Calculated properties

delafossite AlAgO2 (R-3m, rhombohedral); BEEF-vdW; volume: 11.5 Å³/atom; vs experiment: AlAgO2 (P63/mmc): volume = 11.09 Å³/atom (diffraction)
monoclinic Cu4Hf3Si4 (C2/m, monoclinic), As_Si defect (3-fold site), on 1 of 12 sublattice sites; SG4 (remark: doubtful: it includes the strain energy of another functional's geometry); substitution energy: 0.53 eV
monoclinic CaSe2O5 (C2/c, monoclinic), (001) facet, film thickness 8.0 Å; BEEF-vdW; electron affinity: 2.80 eV
tetragonal Pb4CaS5 (I4/m, tetragonal), Vac_Pb (q = 0) defect, 30-atom cell, μi = μi(pure element); HSE06 (remark: doubtful: it includes the strain energy of another functional's geometry); formation energy: 3.01 eV
orthorhombic CoTa5 (Cmmm, orthorhombic), (010) facet, film thickness 19.9 Å; r2SCAN+rVV10; surface energy: 3.00 J/m2
ZrNb3O6 (R-3), V substituting for Zr, 1 in 4; MS0 (remark: doubtful: the moment doesn't fit the electron count, so bands are partly filled on this k-mesh); theoretical widest gap near the Fermi level: 1.028 eV; theoretical gap between filled and empty levels: 0.000 eV
rhombohedral YCaSeS (R3m, rhombohedral), Ca_Y (q = 0) defect, supercell size: 28 atoms; r²SCAN; density of states within about 0.4 eV of the Fermi level: 0.326 states/eV per atom
rock-salt ScN (Fm-3m, cubic), Re_Sc defect, doped with 12.5% rhenium; r²SCAN (remark: doubtful: the cells may be in different spin or electronic states, so their differences needn't come from the stated change); density of states within about 0.4 eV of the Fermi level: 0.255 states/eV per atom
tetragonal VMg4O5 (I4/m, tetragonal); N12-SX (remark: not the ground state); theoretical band gap: 2.81 eV
rhombohedral CoFe3Si4 (R3, rhombohedral); HSE06; density of states within about 0.4 eV of the Fermi level: 0.198 states/eV per atom; spin polarisation near the Fermi level: 29.04 %; largest spin moment on one atom: 1.796 μB
orthorhombic ZnCu2Au (Pmmm, orthorhombic), (110) facet, film thickness 13.1 Å; r²SCAN; work function: 4.89 eV
tetragonal Co2Fe3 (P4/mmm, tetragonal), (110) facet, film thickness 5.9 Å; PBEsol; net magnetic moment: 2.30 μB/atom
ErSeI (Pmmn), sheet, 1 layer; rVV10 (remark: not the ground state; doubtful: the cells may be in different spin or electronic states, so their differences needn't come from the stated change); electron affinity: 6.12 eV
TaZn3 (P63/mmc), (0001) surface, 15.5 Å film; r²SCAN; density of states within about 0.2 eV of the Fermi level: 0.471 states/eV per atom
Ni5Pt2Fe2, (100) film, about 12 Å thick, orientation given in the ordered crystal's axes, with palladium in place of the outermost nickel; PBEsol; work function: 5.19 eV
tetragonal Pd3Se (I-4, tetragonal), (100) facet, film thickness 12.6 Å; PBEsol (remark: doubtful: the cells may differ in a second way, such as a distortion that only some of them made, so their differences needn't come from the stated change); surface energy: 0.89 J/m2